Computed values

Q: What does r2SCAN meta-GGA give for LiGeB₆ (Cmce)?
A: The bulk elastic modulus is 161 GPa.

Task: estimate the r2SCAN meta-GGA result for BaCaPCl (R3m).
Answer: bulk elastic modulus 33 GPa

Task: estimate the DFT (PBEsol) result for Al₃B₈ (Fmmm).
Answer: bulk elastic modulus 184 GPa

Q: What does r2SCAN meta-GGA give for BaAgO₂ (P4/mmm)?
A: The bulk elastic modulus is 96 GPa.

Task: estimate the r2SCAN+U result for CaCu₂O₄ (I4₁/a).
Answer: bulk elastic modulus 131 GPa

Task: estimate the r2SCAN meta-GGA result for TaGeAs (Pnma).
Answer: bulk elastic modulus 153 GPa

Task: estimate the DFT (PBEsol) result for GeSi2N4 (Fd-3m).
Answer: bulk elastic modulus 280 GPa

Task: estimate the r2SCAN meta-GGA result for Rb₂Sn₂O₃ (R3̄m).
Answer: bulk elastic modulus 29 GPa

Q: What does r2SCAN+rVV10 give for Sr₂CaPbSe₄ (P4/mmm)?
A: The bulk elastic modulus is 50 GPa.

Task: estimate the r2SCAN+U result for Gd₂Mo₂O₇ (I4₁/a).
Answer: bulk elastic modulus 194 GPa
In experiments on Gd2Mo2O7 (Fd-3m), the bulk modulus is 151.8 GPa (powder, 295 K, synchrotron XRD in a diamond anvil cell).

Q: What does r2SCAN+rVV10 give for SrAgP (P6₃/mmc)?
A: The bulk elastic modulus is 64 GPa.

Q: What does r2SCAN+rVV10 give for Ga4Sn (R-3m)?
A: The bulk elastic modulus is 60 GPa.

Task: estimate the r2SCAN+rVV10 result for ScTe (P63/mmc).
Answer: bulk elastic modulus 71 GPa

Task: estimate the r2SCAN meta-GGA result for Ho₂Pt (Pnma).
Answer: bulk elastic modulus 79 GPa

Task: estimate the r2SCAN+rVV10 result for ScZrSb (I4/mmm).
Answer: bulk elastic modulus 88 GPa

Q: What does r2SCAN meta-GGA give for CdZn₂Te₃ (Cc)?
A: The bulk elastic modulus is 46 GPa.